{"compound": "ZrNCl", "space_group": "R-3m, No. 166", "method": "HSE", "calculated smallest direct gap [eV]": 3.206, "expt.": "smallest direct gap 3.4 eV (at an unstated temperature, by optical absorption)"}
{"compound": "CrFe3", "space_group": "Fm-3m", "method": "GGA-PBE", "remark": "doubtful", "volume [Å³ per atom]": 11.3}
{"compound": "Sc3InN4", "space_group": "Cmmm", "system": "neutral Sc vacancy (site 2 of 2), 32-atom cell", "method": "GGA-PBEsol", "remark": "doubtful: the moment doesn't fit the electron count, so bands are partly filled on this k-mesh", "net spin moment of the cell [μB]": 1.956, "largest spin moment on one atom [μB]": 0.209}
{"compound": "ZrHf2Se3Te3", "space_group": "P3m1, No. 156", "method": "r²SCAN", "density of states within about 0.4 eV of the Fermi level [states/eV per atom]": 0.167}
{"compound": "ordered In0.25Ga0.75Se0.5S0.5", "space_group": "P3m1, No. 156", "system": "point defect Cd_Ga (next to 1 Ga and 3 S), 1 out of 12", "method": "PBE+D3(BJ)", "remark": "doubtful: the moment doesn't fit the electron count, so bands are partly filled on this k-mesh", "net spin moment of the cell [μB]": 0.562, "largest spin moment on one atom [μB]": 0.054}
{"compound": "matlockite-type BaFCl", "space_group": "P4/nmm", "system": "(100) surface, 4.3 Å film", "method": "PBE0@PBE", "electron affinity [eV]": 1.08}
{"compound": "AgSO3F", "space_group": "C2/m, No. 12", "method": "PBE+D3(BJ)", "mean electron mass [electron masses]": 0.56}
{"compound": "MgZnSe2", "space_group": "P63mc", "system": "(10-10) surface, 10.6 Å film", "method": "rVV10", "electron affinity [eV]": 4.76}